First-principles data

Hf₃ZrS₈ (I4̄2m, no. 121) was studied in GLLB-SC, where its calculated Eg^dir equals 2.255 eV. defect chalcopyrite HgAl₂Se₄ (+3% equibiaxial strain in (110), other strain components zero) was studied in HSE06@PBE, where its calculated Eg^dir equals 2.203 eV. Within GFN1-xTB (tight binding), W₄Se₇Te (P3m1, no. 156) (-3.6% equibiaxial strain in (0001), other strain components zero) is found to have a calculated Eg^dir of 0.974 eV. Within DFT (LDA), ZrSiO₄ (P2₁/c, no. 14) is found to have a calculated Eg^dir of 2.677 eV. t-HfO₂ (+1% (110) biaxial strain) was studied in RPBE, where its calculated Eg^dir equals 4.910 eV. Experiment gives unstrained HfO2 (phase not stated) a smallest direct gap of 5.9 eV. Within DFT (LDA), Cd₄S₂SeTe (Cm, no. 8) is found to have a calculated Eg^dir of 0.224 eV. Sr₂ZrHfO₆ (P4/mmm, no. 123) (at 8 GPa) was studied in HSE06@PBE, where its calculated Eg^dir equals 5.716 eV. Within HSE06@PBE, Na₃SbO₄ (P4̄3n, no. 218) (-2% (111) biaxial strain) is found to have a calculated Eg^dir of 4.058 eV. Within DFT (LDA), Hf₃ZrO₈ (Pmm2, no. 25) (with the lattice vectors of Hf₃TiO₈) is found to have a calculated Eg^dir of 4.357 eV. Within HSE06@PBE, olivine Mg₂SiO₄ (at 5 GPa) is found to have a calculated Eg^dir of 6.976 eV. In the lab, Mg2SiO4 (forsterite, Pnma) at ambient pressure shows a band gap of 8.7 eV (300 K, normal-incidence specular reflectance). Within HSE06@PBE, a sheet of ZrPtS₄ (uniaxial ΔL/L0 = -1% along the in-plane direction orthogonal to a shortest lattice vector) is found to have a calculated Eg^dir of 1.952 eV. Within HSE06@PBE, CsKFCl (P4/mmm, no. 123) is found to have a calculated Eg^dir of 6.298 eV. Within GW (G0W0 from PBE), ScAlN₂ (P4/mmm, no. 123) is found to have a calculated Eg^dir of 1.817 eV. Within GW (G0W0 from LDA), MgZnO₂ (P3m1, no. 156) (+2% (0001) biaxial strain) is found to have a calculated Eg^dir of 3.664 eV. Measurements on MgZnO2 (alloy, P63mc) find a band gap of 4.5 eV (film). CdZnS₂ (P4̄m2, no. 115) (with the lattice vectors of CdZnSe₂) was studied in PBE+D2, where its calculated Eg^dir equals 0.933 eV. InGaAl₂N₄ (P3m1, no. 156) was studied in GW (G0W0 from PBE), where its calculated Eg^dir equals 2.148 eV. Rb₂TeCl₃Br₃ (R3m, no. 160) (with the lattice vectors of K₂TeCl₃Br₃) was studied in HSE03, where its calculated Eg^dir equals 2.993 eV. Within HSE06@PBE, Sn₃ZnO₄ (Cm, no. 8) is found to have a calculated Eg^dir of 2.376 eV. Within PBE+rVV10L, Mo2SeTe3 (P3m1) (+1% uniaxial strain along [0001]) is found to have a calculated Eg^dir of 0.743 eV. Within r²SCANh, GaAl₂P₂As (P3m1, no. 156) is found to have a calculated Eg^dir of 2.715 eV. Within hybrid DFT (HSE06), Sr₂BiH (P4/mmm, no. 123) (remark: doubtful: the step to a band edge, which was taken from another method's bands, may not hold here) is found to have a calculated Eg^dir of 0.869 eV. Within DFT-PBE, YSeH (P6̄m2, no. 187) (+1% (0001) biaxial strain) is found to have a calculated Eg^dir of 1.876 eV. Within DFT (LDA), SiH (P-3m1) (-2% biaxial strain in the (0001) plane) is found to have a calculated Eg^dir of 2.014 eV. Within DFT (LDA), InGaN2 (P-4m2) is found to have a calculated Eg^dir of 0.526 eV. When In0.5Ga0.5N (alloy, wurtzite, P63mc) is measured, the band gap is 1.75 eV (film, 295 K, optical absorption). Within PBE0@PBE, SnPtS4 (C2/m) is found to have a calculated Eg^dir of 2.615 eV. Within hybrid DFT (HSE06), SnGe₃Si₂N₈ (Pm, no. 6) ([001]–[010] shear strain: +2.25%) is found to have a calculated Eg^dir of 3.716 eV. Within HSE06@PBE, Hf₃Si₃N₈ (C2, no. 5) is found to have a calculated Eg^dir of 3.078 eV. Within PBE0, WMoSe₃Te (P3m1, no. 156) (ε_[112̄0] = -1.5%, uniaxial) is found to have a calculated Eg^dir of 1.935 eV. Within mBJ, CaAl2HfO6 (Imm2) (at 3 GPa) is found to have a calculated Eg^dir of 5.738 eV. Within HSE06@PBE, perovskite BaZrS₃ (Pnma, no. 62) (+3% equibiaxial strain in (100), other strain components zero) is found to have a calculated Eg^dir of 1.811 eV. Experiment gives unstrained BaZrS3 (distorted perovskite, Pnma) a band gap of 1.83 eV (powder, diffuse reflectance and transmittance). Within DFT (r2SCAN), Ge₄S₃Se₅ (C2, no. 5) (+2% (001) biaxial strain) is found to have a calculated Eg^dir of 2.229 eV. rutile TiO2 (P42/mnm) (-1.2% biaxial strain in the (110) plane) was studied in DFT-PBEsol, where its calculated Eg^dir equals 1.861 eV. Experiment gives unstrained TiO2 (rutile, P42/mnm) a smallest direct gap of 3.2 eV.